NiTeO2 (P1) / rMS-RPBEl / largest atomic spin magnetic moment: 1.361 μB
cesium cobalt selenide CsCo2Se2 (I4/mmm) / HSE12s / largest atomic spin magnetic moment: 2.365 μB [measured: ordered moment 0.772 μB (single crystal, for Co, 10 K, single-crystal neutron diffraction)]
francium palladium bromide Fr2PdBr6 (Fm-3m), Co substitutional on Pd, 1 of 4 replaced / r2SCAN (remark: doubtful) / largest atomic spin magnetic moment: 0.383 μB
plutonium bromide PuBr3 (Cmcm), two-dimensional crystal, thickness 1 layer / HSE06+D3(BJ) / largest atomic spin magnetic moment: 4.811 μB
La2SiO5 (P21/c), Hf substitutional on La (7-fold site), 1 of 8 replaced / r2SCAN+D3(BJ)-ATM (remark: doubtful: the result may have an error that comes from the set-up or the analysis) / largest atomic spin magnetic moment: 0.071 μB
BaOsF6 (R-3m), (11-20) surface, 3.8 Å film / r2SCAN / largest atomic spin magnetic moment: 1.210 μB
sodium praseodymium oxide NaPrO2 (I41/amd) / r2SCAN-L / largest atomic spin magnetic moment: 1.902 μB
MoPO5 (P4/n) / LDA / largest atomic spin magnetic moment: 0.657 μB
magnesium cobalt fluoride MgCoF4 (Cmmm), O substitutional on F (next to 1 Co and 2 Mg), biaxial ε∥ = +1% on (001) ≡ {001}_tet, 6.25% O / PBEsol (remark: doubtful: the result may have an error that comes from the set-up or the analysis) / largest atomic spin magnetic moment: 2.598 μB
potassium chromium sulfide KCrS2 (P-3m1), (11-20) surface, 7.2 Å thick film / PBEsol / largest atomic spin magnetic moment: 2.775 μB
TiAg2Al intermetallic, (110)-oriented film, approximately 8 Å thick / WC / largest atomic spin magnetic moment: 1.196 μB
barium manganese tungsten oxide Ba2MnWO6 (I4/mmm) / r2SCAN (remark: not the ground state) / largest atomic spin magnetic moment: 4.362 μB [measured: Ba2MnWO6 (Fm-3m): ordered moment 4.5 μB (for Mn, give or take 0.1, at 2 K, by neutron diffraction, on a powder)]
Li3IrO4 (P-1) / LAK / largest atomic spin magnetic moment: 1.224 μB
strontium vanadium oxide SrV3O8 (C2/m), (100) surface, 4.3 Å thick film / r2SCAN+SOC / largest atomic spin magnetic moment: 0.566 μB / maximum absolute local orbital moment: 0.004 μB
gallium vanadium oxide Ga4VO8 (C2/m) / PBEsol / largest atomic spin magnetic moment: 0.835 μB
Mn2Ta2O7 (C2/m), (110) surface, 10.5 Å film / PBEsol (remark: not the ground state) / largest atomic spin magnetic moment: 4.109 μB